Computed values

Within r²SCAN, wurtzite GaN (P63mc) (remark: without LO-TO splitting) is found to have an ω_max(Γ) of 696 cm^-1. In experiments on GaN (P63mc), the highest zone-centre phonon is 692 cm⁻¹ (300 K, inelastic x-ray scattering).

LaYH6O6 (P-6) was studied in MACE-MPA-0 (machine-learned potential), where its formation energy from the elements equals -2.10 eV per atom.

ZrCd2 (P63/mmc) was studied in SevenNet-l3i5 (machine-learned potential), where its formation energy from the elements equals -0.05 eV per atom.

Within MACE-MPA-0 (machine-learned potential), CoPt2Ni3 (Cm) (remark: without LO-TO splitting) is found to have an ω_max(Γ) of 254 cm^-1.